Computed values

Formula, Symmetry, Case, Method, Result, observed
rock-salt zirconium monocarbide, -, -, r2SCAN, mean atomic volume 13.1 Å3/atom, "volume 12.98 Å³/atom (298 K, diffraction)"
HfSiC2, P63mc, +1.6% biaxial strain in the (0001) plane, PBE, hole effective mass m_h* harmonically averaged over directions 0.560 m0, -
NiCuZn4, P6/mmm, -, SevenNet-0 (machine-learned potential), mean atomic volume 13.1 Å3/atom, -
rutile-type palladium(II) fluoride, -, -, PBEsol, mean atomic volume 13.4 Å3/atom, volume 13.87 Å³/atom (diffraction)
zinc-blende CdSe, F-43m, -, GW (G0W0 from PBE), calculated minimum direct band gap 1.117 eV, "band gap 1.7 eV (sphalerite, 300 K, direct)"
trigonal As3Se2S, P-3m1, 15 GPa, PBEsol, electronic density of states near the Fermi level (within about 0.2 eV) 0.434 states/eV per atom, -
PbSiAs2, P3m1, -, LDA, electronic density of states near the Fermi level (within about 0.2 eV) 0.359 states/eV per atom; Fermi-surface average of v_F 6.317 10⁵ m/s, -
monoclinic Ti3GeO8, Cm, biaxially strained by -3% in the (100) plane, GFN1-xTB (tight binding), energy difference ΔE with respect to the unstrained lattice -5.171 meV per atom; average in-plane stress (tensile positive) -1.423 GPa, -
ScP, Fm-3m, at 16 GPa, r2SCAN, electronic density of states near the Fermi level (within about 0.2 eV) 0.110 states/eV per atom, -
fcc indium, -, -, PBEsol, theoretical density 7.445 g cm⁻³; average distance from each atom to its closest neighbor 3.309 angstrom; unit-cell parameter a 4.679 angstrom; avg. NN distance at the In site (12 neighbors) 3.309 angstrom, "In (A6, I4/mmm): density 7.31 g/cm³ (298 K)"
orthorhombic NaBiS2 (sodium bismuth sulfide), Fddd, -, PBEsol+D3, calculated electronic band gap 0.71 eV, "NaBiS2 (alloy, Fm-3m): band gap 1.4 eV (nanostructure, optical absorption)"
cubic AlSb (aluminum antimonide), F-43m, -2.4% [110] uniaxial strain, HSE06, calculated electronic band gap 1.64 eV, "unstrained AlSb (zincblende, F-43m): band gap 1.65 eV"